Calculated properties

* In3Yb, (111)-oriented film, ca. 8 Å thick, outermost indium exchanged for gallium: DFT-PBEsol vacuum work function 3.37 eV
* (10-11) rhombohedral Sn2Mg2Ca2Ba surface (space group R-3m), film thickness 13.0 Å: DFT-HSE06 calculated energy gap 0.00 eV
* monoclinic MnZnY2O6 (space group C2/m): optB86b-vdW calculated maximum gap around the Fermi energy 1.545 eV, calculated highest occupied to lowest unoccupied eigenvalue gap 1.545 eV
* monoclinic AlGaInP3 (space group Pm), germanium-for-gallium substitution (Ge_Ga) (site 1 of 2), substitution level 1/4: r2SCAN+rVV10 energy of substitution 1.72 eV
* rhombohedral potassium chromium disulfide (space group R3m): HSE12s calculated maximum gap around the Fermi energy 2.578 eV, calculated highest occupied to lowest unoccupied eigenvalue gap 2.578 eV, maximum local spin moment 3.082 μB; vs measured: KCrS2 (R-3m): ordered moment 3.04 μB (for Cr, by neutron scattering)
* (110) tetragonal BiSn2Ga surface (space group I-42d), film thickness 6.8 Å: DFT-PBEsol DOS within ~0.2 eV of EF 0.246 states/eV per atom
* Ca3PdIn3Sn2 (space group P-62m), (10-10) surface, 19.6 Å film: DFT-r2SCAN surface energy 0.80 J/m^2
* (001) cubic Al3V2 surface (space group P4_132), film thickness 10.0 Å: DFT-HSE06 vacuum work function 4.20 eV
* Ba5Ta4O15 (space group P-3m1), Hf substituting for Ta (3-fold site), 1 in 4: DFT-r2SCAN (remark: doubtful) energy of substitution 1.76 eV
* tetragonal WNb4Si3 (space group I4/mcm): r2SCAN+SOC (remark: doubtful: it includes the strain energy of another functional's geometry) ΔHf -0.63 eV per atom
* MoW3C4, (100)-oriented film, ~7 Å slab cut parallel to {11-20} of the hexagonal parent structure, with Nb occupying the outermost Mo sites: mBEEF (remark: doubtful) DOS within ~0.2 eV of EF 0.420 states/eV per atom
* CaMnF6 (space group P312): LDA+U calculated maximum gap around the Fermi energy 3.461 eV, calculated highest occupied to lowest unoccupied eigenvalue gap 3.461 eV